When SrUO4 (Cmmm) (temperature: 300) is calculated with Boltzmann equation in PET-OMat, on a structure that the potential relaxed and DFT didn't, the average phonon thermal conductivity at room temperature from Boltzmann transport with an ML potential is 8.47 W/(m K), the BTE-calculated κ_latt in the direction of easiest heat flow at room temperature (ML interatomic potential) is 14.31 W/(m K), the lowest directional lattice thermal conductivity at room temperature from the Boltzmann transport equation with a machine-learning interatomic potential is 4.33 W/(m K), the anisotropy factor κ_lat(max)/κ_lat(min) at room temperature from the BTE with MLIP force constants is 3.30, the MLIP-BTE average κ_lat at room temperature with no isotope scattering is 8.48 W/(m K) and the mode-averaged relative phonon linewidth ⟨Γ/ω⟩ (MLFF + BTE, 300 K) is 2.5 %.
When LiN₂Tc (P6₃/mmc) (temperature: 300) is calculated with Boltzmann equation in PET-OMat, on a structure that the potential relaxed and DFT didn't, the average phonon thermal conductivity at room temperature from Boltzmann transport with an ML potential is 16.38 W/(m K), the BTE-calculated κ_latt in the direction of easiest heat flow at room temperature (ML interatomic potential) is 22.90 W/(m K), the lowest directional lattice thermal conductivity at room temperature from the Boltzmann transport equation with a machine-learning interatomic potential is 3.34 W/(m K), the anisotropy factor κ_lat(max)/κ_lat(min) at room temperature from the BTE with MLIP force constants is 6.85, the MLIP-BTE average κ_lat at room temperature with no isotope scattering is 16.48 W/(m K) and the mode-averaged relative phonon linewidth ⟨Γ/ω⟩ (MLFF + BTE, 300 K) is 3.8 %.
In experiments on AlTaO4 (C2/m), the thermal conductivity is 3.9 W/(m K) (polycrystal, 94.5% dense, 298 K, laser flash with DSC heat capacity). We ran Boltzmann equation in PET-MAD, on a structure that the potential relaxed and DFT didn't on aluminum orthotantalate (P2₁/c) (temperature: 300) and found that its average phonon thermal conductivity at room temperature from Boltzmann transport with an ML potential is 9.00 W/(m K), its BTE-calculated κ_latt in the direction of easiest heat flow at room temperature (ML interatomic potential) is 11.82 W/(m K), its lowest directional lattice thermal conductivity at room temperature from the Boltzmann transport equation with a machine-learning interatomic potential is 7.20 W/(m K), its anisotropy factor κ_lat(max)/κ_lat(min) at room temperature from the BTE with MLIP force constants is 1.64, its MLIP-BTE average κ_lat at room temperature with no isotope scattering is 9.00 W/(m K) and its mode-averaged relative phonon linewidth ⟨Γ/ω⟩ (MLFF + BTE, 300 K) is 2.9 %.
When RaTe₃ (P4̄2₁m) (temperature: 300) is calculated with Boltzmann equation in PET-MAD, on a structure that the potential relaxed and DFT didn't, the average phonon thermal conductivity at room temperature from Boltzmann transport with an ML potential is 0.41 W/(m K), the BTE-calculated κ_latt in the direction of easiest heat flow at room temperature (ML interatomic potential) is 0.42 W/(m K), the lowest directional lattice thermal conductivity at room temperature from the Boltzmann transport equation with a machine-learning interatomic potential is 0.41 W/(m K), the anisotropy factor κ_lat(max)/κ_lat(min) at room temperature from the BTE with MLIP force constants is 1.02, the MLIP-BTE average κ_lat at room temperature with no isotope scattering is 0.41 W/(m K) and the mode-averaged relative phonon linewidth ⟨Γ/ω⟩ (MLFF + BTE, 300 K) is 5.0 %.
We ran Boltzmann equation in PET-OMAD (on a structure that the potential relaxed and DFT didn't) on Cu₃NbSSe₃ (R3m) (temperature: 300) and found that its average phonon thermal conductivity at room temperature from Boltzmann transport with an ML potential is 5.34 W/(m K).
When BeCu₂Se₄Si (I4̄2m) (temperature: 300) is calculated with Boltzmann equation in PET-MAD, on a structure that the potential relaxed and DFT didn't, the average phonon thermal conductivity at room temperature from Boltzmann transport with an ML potential is 8.24 W/(m K), the BTE-calculated κ_latt in the direction of easiest heat flow at room temperature (ML interatomic potential) is 8.81 W/(m K), the lowest directional lattice thermal conductivity at room temperature from the Boltzmann transport equation with a machine-learning interatomic potential is 7.11 W/(m K), the anisotropy factor κ_lat(max)/κ_lat(min) at room temperature from the BTE with MLIP force constants is 1.24, the MLIP-BTE average κ_lat at room temperature with no isotope scattering is 8.39 W/(m K) and the mode-averaged relative phonon linewidth ⟨Γ/ω⟩ (MLFF + BTE, 300 K) is 1.4 %.
We ran Boltzmann equation in PET-MAD, on a structure that the potential relaxed and DFT didn't on RbSb₂Zn (P2₁/c) (temperature: 300) and found that its average phonon thermal conductivity at room temperature from Boltzmann transport with an ML potential is 0.41 W/(m K), its BTE-calculated κ_latt in the direction of easiest heat flow at room temperature (ML interatomic potential) is 0.64 W/(m K), its lowest directional lattice thermal conductivity at room temperature from the Boltzmann transport equation with a machine-learning interatomic potential is 0.24 W/(m K), its anisotropy factor κ_lat(max)/κ_lat(min) at room temperature from the BTE with MLIP force constants is 2.67, its MLIP-BTE average κ_lat at room temperature with no isotope scattering is 0.41 W/(m K) and its mode-averaged relative phonon linewidth ⟨Γ/ω⟩ (MLFF + BTE, 300 K) is 4.0 %.
When Co₂O₆Te (P3̄1m) (temperature: 300) is calculated with Boltzmann equation in PET-MAD, on a structure that the potential relaxed and DFT didn't, the average phonon thermal conductivity at room temperature from Boltzmann transport with an ML potential is 32.17 W/(m K), the BTE-calculated κ_latt in the direction of easiest heat flow at room temperature (ML interatomic potential) is 32.47 W/(m K), the lowest directional lattice thermal conductivity at room temperature from the Boltzmann transport equation with a machine-learning interatomic potential is 31.57 W/(m K), the anisotropy factor κ_lat(max)/κ_lat(min) at room temperature from the BTE with MLIP force constants is 1.03, the MLIP-BTE average κ_lat at room temperature with no isotope scattering is 32.85 W/(m K) and the mode-averaged relative phonon linewidth ⟨Γ/ω⟩ (MLFF + BTE, 300 K) is 0.7 %.
When CaI₄La₂S₂ (C2/m) (temperature: 300) is calculated with Boltzmann equation in PET-MAD, on a structure that the potential relaxed and DFT didn't, the average phonon thermal conductivity at room temperature from Boltzmann transport with an ML potential is 1.01 W/(m K), the BTE-calculated κ_latt in the direction of easiest heat flow at room temperature (ML interatomic potential) is 1.42 W/(m K), the lowest directional lattice thermal conductivity at room temperature from the Boltzmann transport equation with a machine-learning interatomic potential is 0.60 W/(m K), the anisotropy factor κ_lat(max)/κ_lat(min) at room temperature from the BTE with MLIP force constants is 2.37, the MLIP-BTE average κ_lat at room temperature with no isotope scattering is 1.02 W/(m K) and the mode-averaged relative phonon linewidth ⟨Γ/ω⟩ (MLFF + BTE, 300 K) is 2.8 %.
When magnesium selenate (Cmcm) (temperature: 300) is calculated with Boltzmann equation in PET-MAD (on a structure that the potential relaxed and DFT didn't), the average phonon thermal conductivity at room temperature from Boltzmann transport with an ML potential is 8.30 W/(m K), the BTE-calculated κ_latt in the direction of easiest heat flow at room temperature (ML interatomic potential) is 10.50 W/(m K), the lowest directional lattice thermal conductivity at room temperature from the Boltzmann transport equation with a machine-learning interatomic potential is 6.60 W/(m K), the anisotropy factor κ_lat(max)/κ_lat(min) at room temperature from the BTE with MLIP force constants is 1.59, the MLIP-BTE average κ_lat at room temperature with no isotope scattering is 8.40 W/(m K) and the mode-averaged relative phonon linewidth ⟨Γ/ω⟩ (MLFF + BTE, 300 K) is 1.7 %.
We ran Boltzmann equation in PET-MAD, on a structure that the potential relaxed and DFT didn't on Ga₂In₃KO₈ (R3̄m) (temperature: 300) and found that its average phonon thermal conductivity at room temperature from Boltzmann transport with an ML potential is 10.80 W/(m K), its BTE-calculated κ_latt in the direction of easiest heat flow at room temperature (ML interatomic potential) is 13.09 W/(m K), its lowest directional lattice thermal conductivity at room temperature from the Boltzmann transport equation with a machine-learning interatomic potential is 6.20 W/(m K), its anisotropy factor κ_lat(max)/κ_lat(min) at room temperature from the BTE with MLIP force constants is 2.11, its MLIP-BTE average κ_lat at room temperature with no isotope scattering is 10.88 W/(m K) and its mode-averaged relative phonon linewidth ⟨Γ/ω⟩ (MLFF + BTE, 300 K) is 1.6 %.
We ran Boltzmann equation in PET-MAD, on a structure that the potential relaxed and DFT didn't on BaNiO₂ (Cmcm) (temperature: 300) and found that its average phonon thermal conductivity at room temperature from Boltzmann transport with an ML potential is 5.56 W/(m K), its BTE-calculated κ_latt in the direction of easiest heat flow at room temperature (ML interatomic potential) is 11.51 W/(m K), its lowest directional lattice thermal conductivity at room temperature from the Boltzmann transport equation with a machine-learning interatomic potential is 2.50 W/(m K), its anisotropy factor κ_lat(max)/κ_lat(min) at room temperature from the BTE with MLIP force constants is 4.61, its MLIP-BTE average κ_lat at room temperature with no isotope scattering is 5.75 W/(m K) and its mode-averaged relative phonon linewidth ⟨Γ/ω⟩ (MLFF + BTE, 300 K) is 2.2 %.
We ran Boltzmann equation in PET-MAD (on a structure that the potential relaxed and DFT didn't) on Cs₄HgP₂ (R3̄m) (temperature: 300) and found that its average phonon thermal conductivity at room temperature from Boltzmann transport with an ML potential is 0.60 W/(m K), its BTE-calculated κ_latt in the direction of easiest heat flow at room temperature (ML interatomic potential) is 0.60 W/(m K), its lowest directional lattice thermal conductivity at room temperature from the Boltzmann transport equation with a machine-learning interatomic potential is 0.50 W/(m K), its anisotropy factor κ_lat(max)/κ_lat(min) at room temperature from the BTE with MLIP force constants is 1.23, its MLIP-BTE average κ_lat at room temperature with no isotope scattering is 0.60 W/(m K) and its mode-averaged relative phonon linewidth ⟨Γ/ω⟩ (MLFF + BTE, 300 K) is 4.4 %.
We ran Boltzmann equation in PET-MAD (on a structure that the potential relaxed and DFT didn't) on BiCaNa (Pnma) (temperature: 300) and found that its average phonon thermal conductivity at room temperature from Boltzmann transport with an ML potential is 1.70 W/(m K), its BTE-calculated κ_latt in the direction of easiest heat flow at room temperature (ML interatomic potential) is 1.90 W/(m K), its lowest directional lattice thermal conductivity at room temperature from the Boltzmann transport equation with a machine-learning interatomic potential is 1.60 W/(m K), its anisotropy factor κ_lat(max)/κ_lat(min) at room temperature from the BTE with MLIP force constants is 1.16, its MLIP-BTE average κ_lat at room temperature with no isotope scattering is 1.70 W/(m K) and its mode-averaged relative phonon linewidth ⟨Γ/ω⟩ (MLFF + BTE, 300 K) is 2.4 %.
When GeI₂La₂Pt (P3m1) (temperature: 300) is calculated with Boltzmann equation in PET-MAD, on a structure that the potential relaxed and DFT didn't, the average phonon thermal conductivity at room temperature from Boltzmann transport with an ML potential is 2.21 W/(m K), the BTE-calculated κ_latt in the direction of easiest heat flow at room temperature (ML interatomic potential) is 3.23 W/(m K), the lowest directional lattice thermal conductivity at room temperature from the Boltzmann transport equation with a machine-learning interatomic potential is 0.17 W/(m K), the anisotropy factor κ_lat(max)/κ_lat(min) at room temperature from the BTE with MLIP force constants is 18.70, the MLIP-BTE average κ_lat at room temperature with no isotope scattering is 2.21 W/(m K) and the mode-averaged relative phonon linewidth ⟨Γ/ω⟩ (MLFF + BTE, 300 K) is 1.8 %.
We ran Boltzmann equation in PET-OMAD, on a structure that the potential relaxed and DFT didn't on CsMoN₄Nb (P31c) (temperature: 300) and found that its average phonon thermal conductivity at room temperature from Boltzmann transport with an ML potential is 1.98 W/(m K), its BTE-calculated κ_latt in the direction of easiest heat flow at room temperature (ML interatomic potential) is 2.82 W/(m K), its lowest directional lattice thermal conductivity at room temperature from the Boltzmann transport equation with a machine-learning interatomic potential is 1.56 W/(m K), its anisotropy factor κ_lat(max)/κ_lat(min) at room temperature from the BTE with MLIP force constants is 1.81, its MLIP-BTE average κ_lat at room temperature with no isotope scattering is 1.98 W/(m K) and its mode-averaged relative phonon linewidth ⟨Γ/ω⟩ (MLFF + BTE, 300 K) is 5.1 %.
When CeN₂Sr (R3̄m) (temperature: 300) is calculated with Boltzmann equation in PET-OMat, on a structure that the potential relaxed and DFT didn't, the average phonon thermal conductivity at room temperature from Boltzmann transport with an ML potential is 5.45 W/(m K), the BTE-calculated κ_latt in the direction of easiest heat flow at room temperature (ML interatomic potential) is 6.02 W/(m K), the lowest directional lattice thermal conductivity at room temperature from the Boltzmann transport equation with a machine-learning interatomic potential is 4.32 W/(m K), the anisotropy factor κ_lat(max)/κ_lat(min) at room temperature from the BTE with MLIP force constants is 1.40, the MLIP-BTE average κ_lat at room temperature with no isotope scattering is 5.46 W/(m K) and the mode-averaged relative phonon linewidth ⟨Γ/ω⟩ (MLFF + BTE, 300 K) is 3.9 %.
We ran Boltzmann equation in PET-MAD, on a structure that the potential relaxed and DFT didn't on Ag₃K₃P₂ (R3̄m) (temperature: 300) and found that its average phonon thermal conductivity at room temperature from Boltzmann transport with an ML potential is 0.74 W/(m K), its BTE-calculated κ_latt in the direction of easiest heat flow at room temperature (ML interatomic potential) is 0.77 W/(m K), its lowest directional lattice thermal conductivity at room temperature from the Boltzmann transport equation with a machine-learning interatomic potential is 0.73 W/(m K), its anisotropy factor κ_lat(max)/κ_lat(min) at room temperature from the BTE with MLIP force constants is 1.05, its MLIP-BTE average κ_lat at room temperature with no isotope scattering is 0.74 W/(m K) and its mode-averaged relative phonon linewidth ⟨Γ/ω⟩ (MLFF + BTE, 300 K) is 4.6 %.
We ran Boltzmann equation in PET-MAD, on a structure that the potential relaxed and DFT didn't on BiPO4 (P3121) (temperature: 300) and found that its average phonon thermal conductivity at room temperature from Boltzmann transport with an ML potential is 1.09 W/(m K), its BTE-calculated κ_latt in the direction of easiest heat flow at room temperature (ML interatomic potential) is 1.69 W/(m K), its lowest directional lattice thermal conductivity at room temperature from the Boltzmann transport equation with a machine-learning interatomic potential is 0.79 W/(m K), its anisotropy factor κ_lat(max)/κ_lat(min) at room temperature from the BTE with MLIP force constants is 2.15, its MLIP-BTE average κ_lat at room temperature with no isotope scattering is 1.09 W/(m K) and its mode-averaged relative phonon linewidth ⟨Γ/ω⟩ (MLFF + BTE, 300 K) is 6.4 %.
When MgNaP (P4/nmm) (temperature: 300) is calculated with Boltzmann equation in PET-OMAD (on a structure that the potential relaxed and DFT didn't), the average phonon thermal conductivity at room temperature from Boltzmann transport with an ML potential is 2.10 W/(m K), the BTE-calculated κ_latt in the direction of easiest heat flow at room temperature (ML interatomic potential) is 2.50 W/(m K), the lowest directional lattice thermal conductivity at room temperature from the Boltzmann transport equation with a machine-learning interatomic potential is 1.40 W/(m K), the anisotropy factor κ_lat(max)/κ_lat(min) at room temperature from the BTE with MLIP force constants is 1.86, the MLIP-BTE average κ_lat at room temperature with no isotope scattering is 2.20 W/(m K) and the mode-averaged relative phonon linewidth ⟨Γ/ω⟩ (MLFF + BTE, 300 K) is 6.3 %.
We ran Boltzmann equation in PET-MAD (on a structure that the potential relaxed and DFT didn't) on N₄Na₂ReTc (P6̄m2) (temperature: 300) and found that its average phonon thermal conductivity at room temperature from Boltzmann transport with an ML potential is 46.30 W/(m K), its BTE-calculated κ_latt in the direction of easiest heat flow at room temperature (ML interatomic potential) is 66.00 W/(m K), its lowest directional lattice thermal conductivity at room temperature from the Boltzmann transport equation with a machine-learning interatomic potential is 6.80 W/(m K), its anisotropy factor κ_lat(max)/κ_lat(min) at room temperature from the BTE with MLIP force constants is 9.74, its MLIP-BTE average κ_lat at room temperature with no isotope scattering is 47.10 W/(m K) and its mode-averaged relative phonon linewidth ⟨Γ/ω⟩ (MLFF + BTE, 300 K) is 0.7 %.
When α-sodium disulphide (temperature: 300) is calculated with Boltzmann equation in PET-MAD (on a structure that the potential relaxed and DFT didn't), the average phonon thermal conductivity at room temperature from Boltzmann transport with an ML potential is 2.20 W/(m K), the BTE-calculated κ_latt in the direction of easiest heat flow at room temperature (ML interatomic potential) is 2.30 W/(m K), the lowest directional lattice thermal conductivity at room temperature from the Boltzmann transport equation with a machine-learning interatomic potential is 2.00 W/(m K), the anisotropy factor κ_lat(max)/κ_lat(min) at room temperature from the BTE with MLIP force constants is 1.13, the MLIP-BTE average κ_lat at room temperature with no isotope scattering is 2.20 W/(m K) and the mode-averaged relative phonon linewidth ⟨Γ/ω⟩ (MLFF + BTE, 300 K) is 4.6 %.
We ran Boltzmann equation in PET-MAD, on a structure that the potential relaxed and DFT didn't on LaSe₂Tl (P6₃/mmc) (temperature: 300) and found that its average phonon thermal conductivity at room temperature from Boltzmann transport with an ML potential is 0.97 W/(m K), its BTE-calculated κ_latt in the direction of easiest heat flow at room temperature (ML interatomic potential) is 1.17 W/(m K), its lowest directional lattice thermal conductivity at room temperature from the Boltzmann transport equation with a machine-learning interatomic potential is 0.58 W/(m K), its anisotropy factor κ_lat(max)/κ_lat(min) at room temperature from the BTE with MLIP force constants is 2.02, its MLIP-BTE average κ_lat at room temperature with no isotope scattering is 0.98 W/(m K) and its mode-averaged relative phonon linewidth ⟨Γ/ω⟩ (MLFF + BTE, 300 K) is 3.6 %.
We ran Boltzmann equation in PET-MAD, on a structure that the potential relaxed and DFT didn't on Cu₂O₂Sr (I4₁/amd) (temperature: 300) and found that its average phonon thermal conductivity at room temperature from Boltzmann transport with an ML potential is 2.10 W/(m K), its BTE-calculated κ_latt in the direction of easiest heat flow at room temperature (ML interatomic potential) is 2.31 W/(m K), its lowest directional lattice thermal conductivity at room temperature from the Boltzmann transport equation with a machine-learning interatomic potential is 2.00 W/(m K), its anisotropy factor κ_lat(max)/κ_lat(min) at room temperature from the BTE with MLIP force constants is 1.16, its MLIP-BTE average κ_lat at room temperature with no isotope scattering is 2.11 W/(m K) and its mode-averaged relative phonon linewidth ⟨Γ/ω⟩ (MLFF + BTE, 300 K) is 7.6 %.
We ran Boltzmann equation in PET-MAD, on a structure that the potential relaxed and DFT didn't on cubic ruthenium ditelluride (temperature: 300) and found that its average phonon thermal conductivity at room temperature from Boltzmann transport with an ML potential is 13.74 W/(m K), its BTE-calculated κ_latt in the direction of easiest heat flow at room temperature (ML interatomic potential) is 13.74 W/(m K), its lowest directional lattice thermal conductivity at room temperature from the Boltzmann transport equation with a machine-learning interatomic potential is 13.74 W/(m K), its anisotropy factor κ_lat(max)/κ_lat(min) at room temperature from the BTE with MLIP force constants is 1.00, its MLIP-BTE average κ_lat at room temperature with no isotope scattering is 15.16 W/(m K) and its mode-averaged relative phonon linewidth ⟨Γ/ω⟩ (MLFF + BTE, 300 K) is 0.3 %.
When zircon-type scandium orthovanadate (I4₁/amd) (temperature: 300) is calculated with Boltzmann equation in PET-OMAD (on a structure that the potential relaxed and DFT didn't), the average phonon thermal conductivity at room temperature from Boltzmann transport with an ML potential is 3.60 W/(m K), the BTE-calculated κ_latt in the direction of easiest heat flow at room temperature (ML interatomic potential) is 3.80 W/(m K), the lowest directional lattice thermal conductivity at room temperature from the Boltzmann transport equation with a machine-learning interatomic potential is 3.50 W/(m K), the anisotropy factor κ_lat(max)/κ_lat(min) at room temperature from the BTE with MLIP force constants is 1.08, the MLIP-BTE average κ_lat at room temperature with no isotope scattering is 3.60 W/(m K) and the mode-averaged relative phonon linewidth ⟨Γ/ω⟩ (MLFF + BTE, 300 K) is 4.4 %.
When Rb5TaCu2P4 (P-1) (temperature: 300) is calculated with Boltzmann equation in PET-MAD, on a structure that the potential relaxed and DFT didn't, the average phonon thermal conductivity at room temperature from Boltzmann transport with an ML potential is 0.47 W/(m K), the BTE-calculated κ_latt in the direction of easiest heat flow at room temperature (ML interatomic potential) is 0.61 W/(m K), the lowest directional lattice thermal conductivity at room temperature from the Boltzmann transport equation with a machine-learning interatomic potential is 0.34 W/(m K), the anisotropy factor κ_lat(max)/κ_lat(min) at room temperature from the BTE with MLIP force constants is 1.81, the MLIP-BTE average κ_lat at room temperature with no isotope scattering is 0.48 W/(m K) and the mode-averaged relative phonon linewidth ⟨Γ/ω⟩ (MLFF + BTE, 300 K) is 4.0 %.
When sodium technetate(VII) (I4₁/a) (temperature: 300) is calculated with Boltzmann equation in PET-MAD, on a structure that the potential relaxed and DFT didn't, the average phonon thermal conductivity at room temperature from Boltzmann transport with an ML potential is 0.96 W/(m K), the BTE-calculated κ_latt in the direction of easiest heat flow at room temperature (ML interatomic potential) is 1.02 W/(m K), the lowest directional lattice thermal conductivity at room temperature from the Boltzmann transport equation with a machine-learning interatomic potential is 0.84 W/(m K), the anisotropy factor κ_lat(max)/κ_lat(min) at room temperature from the BTE with MLIP force constants is 1.22, the MLIP-BTE average κ_lat at room temperature with no isotope scattering is 0.98 W/(m K) and the mode-averaged relative phonon linewidth ⟨Γ/ω⟩ (MLFF + BTE, 300 K) is 7.8 %.
We ran Boltzmann equation in PET-MAD, on a structure that the potential relaxed and DFT didn't on Y2Zn3P4 (P63/mmc) (temperature: 300) and found that its average phonon thermal conductivity at room temperature from Boltzmann transport with an ML potential is 6.57 W/(m K), its BTE-calculated κ_latt in the direction of easiest heat flow at room temperature (ML interatomic potential) is 8.43 W/(m K), its lowest directional lattice thermal conductivity at room temperature from the Boltzmann transport equation with a machine-learning interatomic potential is 2.84 W/(m K), its anisotropy factor κ_lat(max)/κ_lat(min) at room temperature from the BTE with MLIP force constants is 2.97, its MLIP-BTE average κ_lat at room temperature with no isotope scattering is 6.82 W/(m K) and its mode-averaged relative phonon linewidth ⟨Γ/ω⟩ (MLFF + BTE, 300 K) is 1.5 %.
We ran Boltzmann equation in PET-OMat, on a structure that the potential relaxed and DFT didn't on O₆Pb₂SbY (C2/c) (temperature: 300) and found that its average phonon thermal conductivity at room temperature from Boltzmann transport with an ML potential is 1.09 W/(m K), its BTE-calculated κ_latt in the direction of easiest heat flow at room temperature (ML interatomic potential) is 1.18 W/(m K), its lowest directional lattice thermal conductivity at room temperature from the Boltzmann transport equation with a machine-learning interatomic potential is 1.01 W/(m K), its anisotropy factor κ_lat(max)/κ_lat(min) at room temperature from the BTE with MLIP force constants is 1.16, its MLIP-BTE average κ_lat at room temperature with no isotope scattering is 1.09 W/(m K) and its mode-averaged relative phonon linewidth ⟨Γ/ω⟩ (MLFF + BTE, 300 K) is 6.9 %.
We ran Boltzmann equation in PET-MAD, on a structure that the potential relaxed and DFT didn't on Ca₂F₆Hg (Immm) (temperature: 300) and found that its average phonon thermal conductivity at room temperature from Boltzmann transport with an ML potential is 2.99 W/(m K), its BTE-calculated κ_latt in the direction of easiest heat flow at room temperature (ML interatomic potential) is 3.37 W/(m K), its lowest directional lattice thermal conductivity at room temperature from the Boltzmann transport equation with a machine-learning interatomic potential is 2.55 W/(m K), its anisotropy factor κ_lat(max)/κ_lat(min) at room temperature from the BTE with MLIP force constants is 1.32, its MLIP-BTE average κ_lat at room temperature with no isotope scattering is 3.00 W/(m K) and its mode-averaged relative phonon linewidth ⟨Γ/ω⟩ (MLFF + BTE, 300 K) is 5.7 %.
When HfSe₃Tl₂ (P2₁/m) (temperature: 300) is calculated with Boltzmann equation in PET-MAD, on a structure that the potential relaxed and DFT didn't, the average phonon thermal conductivity at room temperature from Boltzmann transport with an ML potential is 0.65 W/(m K), the BTE-calculated κ_latt in the direction of easiest heat flow at room temperature (ML interatomic potential) is 1.10 W/(m K), the lowest directional lattice thermal conductivity at room temperature from the Boltzmann transport equation with a machine-learning interatomic potential is 0.35 W/(m K), the anisotropy factor κ_lat(max)/κ_lat(min) at room temperature from the BTE with MLIP force constants is 3.13, the MLIP-BTE average κ_lat at room temperature with no isotope scattering is 0.65 W/(m K) and the mode-averaged relative phonon linewidth ⟨Γ/ω⟩ (MLFF + BTE, 300 K) is 3.5 %.